1. Nb7Ru (space group Im-3m): MACE-MPA-0 (machine-learned potential) volume per atom 17.5 Å³ per atom
2. rhombohedral Sb8Se9 (space group R-3m), (0001) in-plane biaxial strain of +2%: rev-vdW-DF2 volume per atom 28.0 Å³ per atom
3. trigonal Cs3Na3P2 (space group P3m1): r²SCAN volume per atom 37.2 Å³ per atom
4. Pb2STe (space group C2/m): HSE volume per atom 30.3 Å³ per atom
5. triclinic TeS (space group P1): GGA-PBEsol volume per atom 25.8 Å³ per atom
6. SbGa2NAs2 (space group Imm2): GGA-PBEsol volume per atom 20.6 Å³ per atom
7. tetragonal Ag2InSbSe4 (space group I-4m2), (001) in-plane biaxial strain of -1%: CHGNet 0.3.0 (machine-learned potential) volume per atom 23.8 Å³ per atom
8. tetragonal Ca3PBrCl2 (space group P4/mmm): GGA-PBEsol volume per atom 26.3 Å³ per atom
9. triclinic C10H18Br2N4S2Sn (space group P-1), [010] axis strained uniaxially by +1.2%: PET-MAD-S 1.6+D3(BJ) (machine-learned potential) (remark: doubtful: the cells may differ in a second way, such as a distortion that only some of them made, so their differences needn't come from the stated change) volume per atom 11.3 Å³ per atom; vs experimental value: unstrained C10H18Br2N4S2Sn (P-1): volume = 11.75 Å³/atom (293 K, diffraction)
10. SiO2 (space group Ama2), at 4 GPa: GGA-PBEsol volume per atom 13.4 Å³ per atom; vs experimental value: SiO2 (P3221) at ambient pressure: volume = 13.03 Å³/atom (diffraction)
11. hexagonal CsKPdSi2 (space group P-6m2): GGA-PBEsol volume per atom 39.6 Å³ per atom
12. Al8PAs5Sb2 (space group R3m), +0.5% biaxial strain in the (11-20) plane: PET-OMat-S (machine-learned potential) volume per atom 24.9 Å³ per atom
13. hexagonal GdNi5 (space group P6/mmm): SevenNet-0 (machine-learned potential) volume per atom 13.6 Å³ per atom; vs experimental value: volume = 13.79 Å³/atom (diffraction)
14. trigonal MgP2O6 (magnesium metaphosphate) (space group P-31m): GGA-PBEsol volume per atom 8.7 Å³ per atom
15. orthorhombic NaC (sodium carbide) (space group Immm): r²SCAN volume per atom 17.5 Å³ per atom; vs experimental value: volume = 18.05 Å³/atom (diffraction)
16. tetragonal TiO2 (titania) (space group P41212): rigid-ion Morse (force field) volume per atom 23.3 Å³ per atom; vs experimental value: TiO2 (P42/mnm): volume = 10.41 Å³/atom (diffraction)